Calculated properties

compound  symmetry  system  theory  remark  result  lab value
RbTl2CO3F  P2_1/m  -  PBEsol  -  mean atomic volume 18 Å³/atom  -
ordered MgS0.25Se0.75  Amm2  -  LDA+SOC  -  mean atomic volume 24 Å³/atom  -
ordered ZnTe0.2Se0.8  Immm  -  r²SCAN  -  formation energy from the elements -0.5 eV/atom  -
Y2ScInN4  Cmmm  -  TM  -  mean atomic volume 13 Å³/atom  -
Mo3S5Te  Cm  -  GFN1-xTB (tight binding)  doubtful: it relaxed to a cell whose proportions differ from the given one's by over 8%  electron band mass 1.28 m_0  -
Mg2SiO4  P-3m1  +3.6% [11-20] uniaxial strain, lateral dimensions fixed  optB88-vdW  -  computed E_g 4.6 eV  unstrained Mg2SiO4 (Pnma): optical gap 8.4 eV (optical absorption and reflectivity)
Hf2AlN  C2/m  -  r²SCAN  -  computed E_g 0.0 eV  -
BeCdZn2Te4  R3m  -  PBEsol+U  -  mean atomic volume 28 Å³/atom  -
RhAsSe  P2_13  -  PBEsol  without LO-TO splitting  highest-frequency Γ mode without LO–TO splitting 277 cm^-1  -
MoBr3  R-3c  -  PBE0  not the ground state; without LO-TO splitting  highest-frequency Γ mode without LO–TO splitting 220 cm^-1  -
CaAg2In  I4/mmm  -  HSE06  -  average DOS within approximately ±0.4 eV of the Fermi level 0.357 states/eV per atom  -
SrCa2F6  P-31m  (0001) biaxial strain, ε_∥ = +1.6%, ε_⊥ = 0  WC  -  energy difference ΔE with respect to the unstrained lattice 3.825 meV/atom; mean in-plane stress (negative in compression) 2.262 GPa  -